Calculated properties

At the r2SCAN level, Se substituting for P (site 3 of 4) in Ga2Al5P4As3 [R3m] (1 in 16) shows a lattice constant a of 3.938 Å, a unit cell dimension c of 67.33 Å and a per-atom volume change ΔV/V_0 of 0.265 %. At the PBEsol level, Mg2LaPd2 [I4/mmm, #139] shows a N(E) within ~0.4 eV of E_F of 0.513 states/eV per atom. At the HSE06 level, the (1 0 0) surface of BaAg2SiSe2Te2 [C2, #5] (3.7 Å thick film) shows an ionisation energy of 5.81 eV. According to HSE06, a neutral Ga vacancy (site 1 of 2) in Ga4Al3As7 [C2] (56-atom cell) has a calculated width of the largest electronic gap close to E_F of 1.712 eV and a calculated gap between the highest occupied and lowest unoccupied levels of 0.000 eV. At the PBEsol level, BaCu2Si [P63/mmc, #194] shows a C33 of 106.6 GPa, a C44 of 11.57 GPa and an isotropic Poisson ratio (VRH) of 0.302. At the PET-OMAD-S (machine-learned potential) level, CaPtPdGa2 [P4/nmm, #129] shows a ΔH_f of -0.82 eV/atom. According to PBEsol, GeSi12C3 [Cm, #8] has a lattice constant a of 24.08 Å, a length of lattice vector b of 3.484 Å and a unit cell dimension c of 6.254 Å. At the HSE06 level, vacancy-ordered double perovskite rubidium hexaiodotellurate(IV) [P4/mnc, #128] shows a calculated width of the largest electronic gap close to E_F of 2.208 eV and a calculated gap between the highest occupied and lowest unoccupied levels of 2.208 eV. In the lab, it shows an optical gap of 1.43 eV (optical).